r2SCAN+rVV10 run on CsNi₂Te₂ in #139 finished: volume = 25.9 Å³ per atom
LDA run on RbBiTi₂O₆ in #38 finished: energy of formation = -2.76 eV per atom
r²SCAN run on MgGa2SiN4 in Pmn21 finished: energy of formation = -1.00 eV per atom
r²SCAN run on LiCaAl in #62 finished: calculated band gap = 0.00 eV
isotropic Eliashberg theory in PBEsol run on LuCoGa5 in P4/mmm finished: superconducting temperature by isotropic Eliashberg theory = 0.0 K
r²SCAN run on Li₆AuZn in #200 finished: volume = 16.0 Å³ per atom
r²SCAN run on PbTaSe2 in P-6m2 finished: volume = 23.4 Å³ per atom [lab value: volume = 23.96 Å³/atom (diffraction)]
r²SCAN run on Hg3Ge3Si5O17 in P1 finished: volume = 17.0 Å³ per atom
r2SCAN+D4 run on Cu2ZrBr3Cl3 in R3 finished: density = 4.14 g/cm³, energy above competing phases = 49 meV/atom
r²SCAN run on VBeAl₂ in #139 finished: largest atomic moment = 0.92 μB, magnetisation = 0.21 T, size of the spin polarisation at Fermi level = 77 %, lead of parallel spins over the best other order = 24.7 meV per magnetic atom
HSE06, of the electrons alone, at long wavelengths run on P2O3 in Fdd2 finished: birefringence = 0.168, refractive index = 1.590
r2SCAN+rVV10 run on AgGe₂SbTe₄ in #65 finished: mean absorption of a small sphere in water from 400 to 700 nm = 5.9 μm² per μm³
r2SCAN+rVV10 run on UO₃ in #164 finished: volume = 13.7 Å³ per atom [lab value: UO3 (Pm-3m): volume = 18.06 Å³/atom (diffraction)]
r2SCAN+rVV10 run on Rb₂PtP₂ in #63 finished: volume = 28.2 Å³ per atom
PBE run on Li2YBiS4 in R-3m finished: volume = 21.1 Å³ per atom
PBEsol with the coupling to phonons run on CaCu2Si2 in I4/mmm finished: Sommerfeld coefficient γ = 4.40 mJ/(mol K²)
r²SCAN run on Sr₂Cd₂Zn in #71 finished: volume = 29.8 Å³ per atom
r2SCAN+rVV10 run on CsLiZnS₂ in #119 finished: net moment = 0.00 μB per atom
r2SCAN+rVV10 run on AcAgSb₂ in #44 finished: density = 8.48 g/cm³, cohesive energy = 3.98 eV/atom, states at Fermi level = 0.205 per eV per atom
r2SCAN+rVV10 run on AgInI₂ in #140 finished: net moment = 0.00 μB per atom
r²SCAN run on TiNbS2 in P-6m2 finished: net moment = 0.00 μB per atom
r2SCAN+rVV10 run on NH₄NaI₂ in #216 (remark: without LO-TO splitting) finished: top optical phonon = 3256 cm⁻¹
r²SCAN run on ordered Rb₀.₅Li₀.₅Br in #63 finished: electronic permittivity by r2SCAN = 2.60
PBEsol run on CaMg3In4 in P4/mmm finished: volume = 23.4 Å³ per atom
HSE06 run on (HF)₃(NF₃) in #146 finished: calculated least direct gap = 9.39 eV
r²SCAN run on Cu2Al2Si3P7 in P1 finished: density = 3.09 g/cm³, energy above competing phases = 31 meV/atom, cohesive energy = 4.14 eV/atom, states at Fermi level = 0.38 per eV per atom
PBEsol run on MgCu₂Si₂ in #139 finished: volume = 14.8 Å³ per atom
r2SCAN, of the electrons alone, at long wavelengths run on K₄SiO₄ in #14 finished: refractive index = 1.577, birefringence = 0.009
HSE06 run on ZnAlAsSe in #160 finished: energy of formation = -0.74 eV per atom
r2SCAN+rVV10 run on CsCuO in Cmcm finished: calculated band gap = 1.16 eV
r2SCAN+rVV10 run on Ba₂OS in #166 finished: volume = 26.2 Å³ per atom
HSE06 run on PbGe4Se5 in P3m1 finished: calculated band gap = 0.55 eV